Crystal & Space group & Case & Functional & Remark & Top optical phonon [cm⁻¹] & expt. \\
\hline
ZnHfO3 & R-3 & - & DFT-r2SCAN & without LO-TO splitting & 670 & - \\
Cu₂CdSiS₄ & Pmn2₁ & -1.5% axial strain in the [010] direction & DFT-PBEsol & without LO-TO splitting & 515 & - \\
DyZr₂N₃ & P3̄m1 & - & PET-OMat-S (machine-learned potential) & without LO-TO splitting & 474 & - \\
Rh₃CuAl₄ & P4/mmm & - & DFT-HSE06 & without LO-TO splitting & 412 & - \\
Fr₂MoOBr₅ & I4mm & - & DFT-r2SCAN & without LO-TO splitting & 979 & - \\
Sr6AsN & C2/m & - & PET-MAD-S 1.6 (machine-learned potential) & without LO-TO splitting & 282 & - \\
Ag3Ga3S3Te2Se & P31m & - & r2SCAN+D3(BJ) & without LO-TO splitting & 310 & - \\
1T-VS₂ & - & - & DFT (LDA) & without LO-TO splitting & 458 & highest zone-centre phonon = 390 cm⁻¹ (powder, 5 K, far-infrared absorption in a CsI pellet) \\
Pt2CuAl & I4/mmm & - & DFT-HSE06 & without LO-TO splitting & 275 & - \\
Ba₂SeS₂ & C2/m & - & r2SCAN+D4 & without LO-TO splitting & 247 & - \\
SrPd2Al3 & P6/mmm & - & DFT-HSE06 & without LO-TO splitting & 363 & - \\
Ni3In & Pm-3m & +1.2% uniaxial strain along [001] & DFT-r2SCAN & without LO-TO splitting & 256 & - \\